DFT results

## Sn5PbO8 [P2/m]
r2SCAN results
atomic volume: 17 Å^3/atom

## KGeTe₃ [P-1, #2]
PBEsol results
atomic volume: 35 Å^3/atom

## Ba₂Mn₂CoNiP₄ [C222, #21]
PBEsol results
atomic volume: 17 Å^3/atom

## Cu3In [Immm]
r2SCAN results
atomic volume: 14 Å^3/atom

## wurtzite InAs [P63mc]
HSE06 results
atomic volume: 28 Å^3/atom
experiment: InAs (F-43m): volume 27.79 Å³/atom (diffraction)

## Cu₂ZnGeSe₄ [Fmm2, #42]
r2SCAN results
atomic volume: 22 Å^3/atom
experiment: Cu2ZnGeSe4 (I-42m): volume 21.73 Å³/atom (diffraction)

## Bi₂TeSe₃Cl₈ [P1, #1]
rev-vdW-DF2 results
atomic volume: 30 Å^3/atom

## In₂HfSiO₇ [Cm, #8]
r2SCAN results
atomic volume: 14 Å^3/atom

## RbCl₂F [P4/mmm, #123]
WC results
atomic volume: 27 Å^3/atom

## V₃AlN [Cmcm, #63]
r2SCAN results
atomic volume: 12 Å^3/atom

## ZrPd₆In [P4/mmm, #123]
HSE06 results
atomic volume: 16 Å^3/atom

## LaAgW2O8 [I-4]
PBEsol results
atomic volume: 14 Å^3/atom

## LuMn₂C₂ [Fddd, #70]
r2SCAN+rVV10 results
atomic volume: 11 Å^3/atom

## Pt₄Ni₃PdGe₄ [I-42m, #121]
r2SCAN results
atomic volume: 14 Å^3/atom

## Zr₄CoPt [P4/mcc, #124]
PET-OMat-S (machine-learned potential) results
atomic volume: 19 Å^3/atom

## ZrRh₆Al [P4/mmm, #123]
PET-OMAD-S (machine-learned potential) results
atomic volume: 14 Å^3/atom